DFT results

formula & symmetry & theory & remark & result & experimental value \\
\hline
rhombohedral Rb$_3$Ru$_2$O$_8$ (rubidium ruthenium oxide) & R$\bar{3}$m, #166 & hybrid DFT (HSE06) & - & maximum absolute local magnetic moment on Ru (atomic-sphere integration) 0.62 Bohr magnetons; maximum absolute local magnetic moment on O (atomic-sphere integration) 0.14 Bohr magnetons & - \\
triclinic AgC$_2$S$_2$O$_6$F$_6$ & P$\bar{1}$, #2 & hybrid DFT (HSE06) & - & maximum absolute local magnetic moment on Ag (atomic-sphere integration) 0.58 Bohr magnetons & - \\
orthorhombic KVF$_4$ (potassium vanadium fluoride) & Pna2$_1$, #33 & hybrid DFT (HSE06) & - & maximum absolute local magnetic moment on V (atomic-sphere integration) 1.51 Bohr magnetons & - \\
tetragonal CsRb$_2$FeCl$_5$ (cesium rubidium iron chloride) & I4/mcm, #140 & hybrid DFT (HSE06) & - & maximum absolute local magnetic moment on Fe (atomic-sphere integration) 3.49 Bohr magnetons & - \\
AgCuF3 & C2/m & hybrid DFT (HSE06) & - & maximum absolute local magnetic moment on Cu (atomic-sphere integration) 0.81 Bohr magnetons & - \\
monoclinic Sr$_2$La$_6$Cu$_7$FeO$_{20}$ & Pm, #6 & hybrid DFT (HSE06) & - & maximum absolute local magnetic moment on Fe (atomic-sphere integration) 3.90 Bohr magnetons; maximum absolute local magnetic moment on Cu (atomic-sphere integration) 0.97 Bohr magnetons & - \\
Tl2HgVCl6 & I4/m & hybrid DFT (HSE06) & - & maximum absolute local magnetic moment on V (atomic-sphere integration) 2.48 Bohr magnetons & - \\
CoCrGeO6 & P42nm & hybrid DFT (HSE06) & - & maximum absolute local magnetic moment on Cr (atomic-sphere integration) 1.67 Bohr magnetons; maximum absolute local magnetic moment on Co (atomic-sphere integration) 0.83 Bohr magnetons & - \\
monoclinic Cu$_3$NiBr$_8$ (copper nickel bromide) & C2/m, #12 & hybrid DFT (HSE06) & - & maximum absolute local magnetic moment on Ni (atomic-sphere integration) 1.64 Bohr magnetons; maximum absolute local magnetic moment on Cu (atomic-sphere integration) 0.57 Bohr magnetons; maximum absolute local magnetic moment on Br (atomic-sphere integration) 0.19 Bohr magnetons & - \\
monoclinic MgCo$_4$O$_8$ (magnesium cobalt oxide) & C2/m, #12 & hybrid DFT (HSE06) & - & maximum absolute local magnetic moment on Co (atomic-sphere integration) 1.02 Bohr magnetons & - \\
NaCo2F5 & Cmcm & hybrid DFT (HSE06) & - & maximum absolute local magnetic moment on Co (atomic-sphere integration) 2.63 Bohr magnetons & - \\
inverse trirutile Mn$_2$TeO$_6$ & P4$_2$/mnm, #136 & hybrid DFT (HSE06) & - & maximum absolute local magnetic moment on Mn (atomic-sphere integration) 3.39 Bohr magnetons & - \\
monoclinic C$_4$H$_{14}$Cl$_4$CuN$_2$ & P2$_1$/c, #14 & hybrid DFT (HSE06) & - & maximum absolute local magnetic moment on Cu (atomic-sphere integration) 0.65 Bohr magnetons & - \\
orthorhombic ZnFeGaO$_4$ (zinc iron gallium oxide) & Imma, #74 & hybrid DFT (HSE06) & - & maximum absolute local magnetic moment on Fe (atomic-sphere integration) 4.06 Bohr magnetons; maximum absolute local magnetic moment on O (atomic-sphere integration) 0.19 Bohr magnetons & - \\
rhombohedral Ag$_6$PdF$_{12}$ (silver palladium fluoride) & R$\bar{3}$, #148 & hybrid DFT (HSE06) & - & maximum absolute local magnetic moment on Ag (atomic-sphere integration) 0.24 Bohr magnetons; maximum absolute local magnetic moment on Pd (atomic-sphere integration) 0.11 Bohr magnetons; maximum absolute local magnetic moment on F (atomic-sphere integration) 0.10 Bohr magnetons & - \\
BaEr2NiO5 & Immm & hybrid DFT (HSE06) & 4f moments left out & maximum absolute local magnetic moment on Ni (atomic-sphere integration) 1.62 Bohr magnetons & ordered moment = 1.54 μB (for Ni, 4 K, neutron powder diffraction) \\